Calculated properties

We ran PET-OMAD-S (machine-learned potential) on Ca2SnPbAsP (P4mm) (1 + 1 superlattice) and found that its C44 is 18.19 GPa, its Voigt-Reuss-Hill Poisson ratio ν_VRH is 0.269, its aggregate compressional wave velocity VP is 3.681 km/s, its polycrystalline transverse sound velocity is 2.069 km/s and its Debye temperature derived from elastic moduli is 229.8 K.
We ran EAM (force field) on Co2PdNi3 (P3m1) and found that its C44 is 56.59 GPa, its highest Γ-point phonon frequency of the simulation cell is 306.3 1/cm, its Voigt-Reuss-Hill Poisson ratio ν_VRH is 0.333, its aggregate compressional wave velocity VP is 5.212 km/s, its polycrystalline transverse sound velocity is 2.610 km/s and its Debye temperature derived from elastic moduli is 382.9 K.
We ran PET-OMat-S (machine-learned potential) on Sc2GeTe (R-3m) and found that its C44 is 49.66 GPa, its Voigt-Reuss-Hill Poisson ratio ν_VRH is 0.252, its aggregate compressional wave velocity VP is 4.700 km/s, its polycrystalline transverse sound velocity is 2.706 km/s and its Debye temperature derived from elastic moduli is 312.4 K.
We ran PET-OMat-S (machine-learned potential) on HfSc2Au (P4/mmm) and found that its C44 is 56.24 GPa, its highest Γ-point phonon frequency of the simulation cell is 201.2 1/cm, its Voigt-Reuss-Hill Poisson ratio ν_VRH is 0.308, its aggregate compressional wave velocity VP is 3.805 km/s, its polycrystalline transverse sound velocity is 2.005 km/s and its Debye temperature derived from elastic moduli is 240.3 K.
We ran EAM (force field) on FeCo4Pd3 (I4/mmm) and found that its C44 is 92.05 GPa, its highest Γ-point phonon frequency of the simulation cell is 265.2 1/cm, its Voigt-Reuss-Hill Poisson ratio ν_VRH is 0.355, its aggregate compressional wave velocity VP is 5.073 km/s, its polycrystalline transverse sound velocity is 2.403 km/s and its Debye temperature derived from elastic moduli is 344.4 K.
When ZrRu2Si2 (I4/mmm) is calculated with PET-OMAD-S (machine-learned potential), the C44 is 73.19 GPa, the Voigt-Reuss-Hill Poisson ratio ν_VRH is 0.322, the aggregate compressional wave velocity VP is 6.186 km/s, the polycrystalline transverse sound velocity is 3.173 km/s and the Debye temperature derived from elastic moduli is 426.6 K.
We ran PET-OMat-S (machine-learned potential) on VCuIn (P4/nmm) and found that its C44 is 69.82 GPa, its highest Γ-point phonon frequency of the simulation cell is 305.2 1/cm, its Voigt-Reuss-Hill Poisson ratio ν_VRH is 0.290, its aggregate compressional wave velocity VP is 4.834 km/s, its polycrystalline transverse sound velocity is 2.628 km/s and its Debye temperature derived from elastic moduli is 348.6 K.
When Rb2SrCaP2 (P-4m2) is calculated with PET-OMat-S (machine-learned potential), the C44 is 4.81 GPa, the highest Γ-point phonon frequency of the simulation cell is 220.5 1/cm, the Voigt-Reuss-Hill Poisson ratio ν_VRH is 0.308, the aggregate compressional wave velocity VP is 3.453 km/s, the polycrystalline transverse sound velocity is 1.820 km/s and the Debye temperature derived from elastic moduli is 184.1 K.
We ran GFN1-xTB (tight binding) on wurtzite InAs (P63mc) and found that its C44 is 11.29 GPa, its Voigt-Reuss-Hill Poisson ratio ν_VRH is 0.373, its estimated Vickers hardness (empirical correlation) is 2.216 GPa, its aggregate compressional wave velocity VP is 3.599 km/s, its polycrystalline transverse sound velocity is 1.618 km/s and its Debye temperature derived from elastic moduli is 178.7 K. As measured, InAs (F-43m) has a Poisson's ratio of 0.282 (isotropic average of measured elastic constants), a longitudinal speed of sound of 4.2 km/s and a transverse speed of sound of 2.35 km/s. As measured, InAs (sphalerite, F-43m) has a microindentation hardness of 330 kgf/mm² and a Debye temperature of 249 K (0 K).
When Ti4Co (I4/m) is calculated with MACE-MPA-0 (machine-learned potential), the C44 is 35.19 GPa, the Voigt-Reuss-Hill Poisson ratio ν_VRH is 0.391, the aggregate compressional wave velocity VP is 5.419 km/s, the polycrystalline transverse sound velocity is 2.293 km/s and the Debye temperature derived from elastic moduli is 311.1 K.
When Hf2NiCu3AlGa (P3m1) (1 + 1 superlattice) is calculated with PET-OMat-S (machine-learned potential), the C44 is 63.69 GPa, the highest Γ-point phonon frequency of the simulation cell is 322.1 1/cm, the Voigt-Reuss-Hill Poisson ratio ν_VRH is 0.296, the aggregate compressional wave velocity VP is 4.744 km/s, the polycrystalline transverse sound velocity is 2.554 km/s and the Debye temperature derived from elastic moduli is 344.4 K.
When CoPdNi6Ge4 (P4mm) ((1,1) superlattice) is calculated with PET-OMat-S (machine-learned potential), the C44 is 21.24 GPa, the Voigt-Reuss-Hill Poisson ratio ν_VRH is 0.399, the aggregate compressional wave velocity VP is 4.930 km/s, the polycrystalline transverse sound velocity is 2.018 km/s and the Debye temperature derived from elastic moduli is 291.1 K.